Calculated properties

Ge2InSbTe5 (space group P3m1, No. 156), ε_[1-100] = +3%, uniaxial / rev-vdW-DF2 / E_strain: 3.839 meV/atom / σ (uniaxial, tension positive): 1.401 GPa
Zn4HgS3Se2 (space group Cm, No. 8), -1% equibiaxial strain in (0001) / Stillinger-Weber (force field) / E_strain: 1.637 meV/atom / direction-averaged in-plane stress σip (positive for tension): -1.160 GPa
CuRuLa2Sb4 (space group P-4m2, No. 115) / GGA-PBE / V/N: 25 Å³/atom
ZrHf2Se5Te (space group Cm, No. 8), +1.5% equibiaxial strain in (100) / PBE+D3(BJ) (remark: doubtful) / density of states within about 0.2 eV of the Fermi energy: 0.086 states/eV per atom
NbWSi2 (space group Immm, No. 71) / GGA-PBEsol / polycrystalline shear wave velocity: 2.898 km/s / θD from elastic constants: 393.9 K
MoW2S3Se3, nanosheet / GLLB-SC / average electron effective mass: 0.41 m_0
GaAlIn2O6 (space group R3, No. 146), under biaxial strain of +2.4% in the (0001) plane, other dimensions fixed / HSE06@PBE / calculated E_gap: 2.9 eV
B2NAs (space group C2/m, No. 12) / rev-vdW-DF2 / formation energy: -0.1 eV per atom
Sn4S5Se3 (space group Cm, No. 8), under biaxial strain of -1.5% in the (001) plane, other dimensions fixed / GGA-PBE / calculated E_gap: 0.5 eV; vs expt.: unstrained SnS1.25Se0.75 (alloy, P-3m1): optical gap = 1.71 eV (300 K, piezoreflectance)
Hf4SSe7 (space group P3m1) / DFT-LDA / V/N: 23 Å³/atom
1T-TiSe2 (space group P-3m1), -2% biaxial strain in the (0001) plane / r2SCAN+D3(BJ) / density of states within about 0.2 eV of the Fermi energy: 0.255 states/eV per atom / avg. Fermi velocity vF: 3.959 10⁵ m/s / E_strain: 9.010 meV/atom / direction-averaged in-plane stress σip (positive for tension): -3.149 GPa
AlGa2ScO6 (space group Cm, No. 8), pressurized to 3 GPa / GGA-PBE / V/N: 10 Å³/atom